Simulation summary

La2Cr2CSi2 (I4/mmm) (P = 4 GPa) was studied in PBEsol+DMFT, where its maximum dynamically screened moment of a d shell in the paramagnetic state equals 0.441 μB, its largest instantaneous d-shell moment m_inst equals 1.949 μB and its mass enhancement factor equals 1.267.

Within r2SCAN meta-GGA, PbFe2F6 (P-31m) is found to have a net spin moment of 0.89 μB/atom.

Within r2SCAN meta-GGA, FeMo (P4/nmm) (remark: not the ground state) is found to have a mean atomic volume of 13.8 Å³ per atom.

IrRuNi4Al6 (I4mm) was studied in HSEsol, where its computed band-gap energy equals 0.00 eV.

Y3Pt2Au3 (P-62m) was studied in SevenNet-0 (machine-learned potential), where its mean atomic volume equals 22.1 Å³ per atom.

Within r2SCAN+rVV10, TiVMn2S8 (P-1) (P-1 order with 33% unlike pairs) is found to have a DOS near EF (about ±0.4 eV) of 0.257 states/eV per atom, a DOS spin polarization near EF of 67.75 %, a maximum site-projected spin moment of 3.116 μB and a relative energy vs. the P-1 ordering with 67% heteroatomic pairs of -4.363 meV per atom.

As measured, unstrained In6S7 (P21/m) has a band gap of 0.64 eV (single crystal, electrical conductivity and Hall coefficient against temperature). Within HSE06 hybrid DFT, In6S7 (P2_1/m) (under biaxial strain of -2.25% in the (010) plane, other dimensions fixed) is found to have a computed lowest direct band-gap energy E_dir of 0.559 eV.

Within r2SCAN+D3(BJ), In2CAt2 (P-3m1) is found to have a mean atomic volume of 26.3 Å³ per atom.

Within MACE-MPA-0 (machine-learned potential), PbV2O6 (Pmma) is found to have a mean atomic volume of 12.5 Å³ per atom.

Ni4Sn3Sb (Cm) was studied in SevenNet-0 (machine-learned potential) (remark: without LO-TO splitting), where its highest Γ-point phonon frequency equals 209 cm⁻¹.

FeMn3Ni3 (P1) (on the lattice of FeMn3Pd3) was studied in r2SCAN meta-GGA, where its net spin moment equals 0.00 μB/atom.

ZnPd2Ag (Fm-3m) was studied in rSCAN, where its DOS near EF (about ±0.2 eV) equals 0.190 states/eV per atom and its mean carrier speed at the Fermi energy equals 9.497 10⁵ m/s.

As measured, SiO2 (P3221) has a volume of 12.55 Å³/atom (diffraction). Within r2SCAN meta-GGA, low quartz (SiO2) is found to have a mean atomic volume of 12.7 Å³ per atom.

1T-HfS2 (P-3m1) (uniaxially strained by -1% along [0001]) was studied in DFT-LDA, where its CBM effective mass equals 0.56 m₀.

Within HSE06 hybrid DFT, Cs2CrF5 (P4/mmm) (with the lattice vectors of Cs2MoF5) is found to have a computed band-gap energy of 4.61 eV.

AgNCO (P2_1/m) (P = 1.5 GPa) was studied in HSE06+D3 (remark: doubtful), where its hole conductivity effective mass (directional harmonic mean) equals 1.441 m₀.

Within r2SCAN meta-GGA, Sc2TeS (P4/mmm) is found to have a DOS near EF (about ±0.2 eV) of 0.666 states/eV per atom, a mean carrier speed at the Fermi energy of 5.647 10⁵ m/s, a GH of 39.13 GPa, an E_VRH of 100.9 GPa, an elastic constant C11 of 132.2 GPa and an elastic constant C12 of 82.86 GPa.

Y2IrPd3 (R-3m) (P = 8 GPa) was studied in HSE06 hybrid DFT, where its computed band-gap energy equals 0.00 eV.

Experimentally, unstrained Ta2O5 (phase not stated) has a band gap of 3.9 eV. Ta2O5 (C2/m) (uniaxially strained by +1.6% along [001]) was studied in DD-r2SCANH, where its computed band-gap energy equals 6.00 eV.

Within PET-MAD-S 1.6 (machine-learned potential), Na2SnF6 (P-31m) is found to have an elastic constant C44 of 40.94 GPa, a Poisson's ratio (Voigt–Reuss–Hill average) of 0.283, an aggregate compressional wave velocity VP of 4.641 km s⁻¹, a transverse wave speed cT in a polycrystalline solid of 2.552 km s⁻¹ and a ΘD (elastic) of 356.7 K.

Within WC, SnSi5 (P-3m1) is found to have a DOS near EF (about ±0.4 eV) of 0.219 states/eV per atom.

Within HSE06+D3(BJ), γ-SeO2 (Pmc21) (-1% biaxial strain in the (001) plane) is found to have a computed band-gap energy of 5.16 eV.

PtAg7 (Fm-3m) was studied in rMS-RPBEl, where its DOS near EF (about ±0.2 eV) equals 0.234 states/eV per atom.

Si2H7NS (Cc) ((001) plane strained biaxially by -0.75%) was studied in DFT-LDA (remark: doubtful: the cells may differ in a second way, such as a distortion that only some of them made, so their differences needn't come from the stated change), where its computed lowest direct band-gap energy E_dir equals 2.856 eV.

TaW2S4Se2 (P3m1) ((0001) plane strained biaxially by +2.25%) was studied in rev-vdW-DF2, where its mean atomic volume equals 20.5 Å³ per atom.

Within rev-vdW-DF2, HfZr2S5Te (P1) ((001) plane strained biaxially by +1%) (remark: doubtful) is found to have a CBM effective mass of 0.61 m₀.

Within SevenNet-l3i5 (machine-learned potential), In5GaN3Sb3 (Pmm2) is found to have a lowest q = 0 optical phonon frequency ν_opt (minus sign if imaginary) of 17.78 cm⁻¹.

Within DFT-LDA, Ge3Si (Imm2) is found to have a mean atomic volume of 21.8 Å³ per atom.

Within DFT (PBEsol), MgAuSb (P6_3mc) is found to have a DOS near EF (about ±0.2 eV) of 0.228 states/eV per atom, a GH of 16.88 GPa, an E_VRH of 46.82 GPa, an elastic constant C11 of 106.3 GPa, an elastic constant C12 of 74.93 GPa and an elastic constant C13 of 38.53 GPa.

Ga5P3As2 (C2) ((010) plane strained biaxially by -2%) was studied in GFN1-xTB (tight binding), where its mean atomic volume equals 22.5 Å³ per atom.

Within r2SCAN+SOC, HfTi4N5 (I4/mmm) (uniaxially strained by +2.25% along [110]) is found to have a DOS near EF (about ±0.2 eV) of 0.423 states/eV per atom.

Within r2SCAN+rVV10, CrSn2TaO8 (Immm) (remark: doubtful) is found to have a hole conductivity effective mass (directional harmonic mean) of 3.403 m₀.